Computed values

## rhombohedral CrNY<sub>2</sub> [#166], +1.5% biaxial strain in the (0001) plane
PBEsol results
magnetic moment: 0.81 Bohr magnetons per atom

## tetragonal Al<sub>2</sub>AuCuSe<sub>4</sub> [#82], +3.38% shear strain between [100] and [001]
HSE06 results
theoretical band gap E<sub>g</sub>: 1.75 eV

## Ga2TeSe [P-6m2], +1.2% uniaxial strain along [11-20]
GW (G0W0@r2SCAN) results
theoretical min. direct gap: 1.208 eV
measured: GaTe0.5Se0.5 (alloy, monoclinic, C2/m): band gap 1.8 eV (nanostructure, photoluminescence)

## α-diplatinum silicide, -2.4% biaxial strain in the (100) plane
WC results
density of electronic states g(E) within roughly 0.2 eV on either side of the Fermi level: 0.301 states/eV per atom
average v<sub>F</sub>: 8.631 10⁵ m/s

## Lu3CuO6 [P-1]
PBEsol results
average electron effective mass: 1.75 m₀

## Rb4HClBr2 [P2/m], -1% uniaxial strain along [001]
r2SCAN+D4 results
V/N: 36.5 Å³ per atom

## monoclinic In<sub>2</sub>Sn [#12]
PBEsol results
V/N: 25.9 Å³ per atom

## Na2InGaH4 [Amm2], +1.6% uniaxial strain along [001]
r²SCAN results
V/N: 16.3 Å³ per atom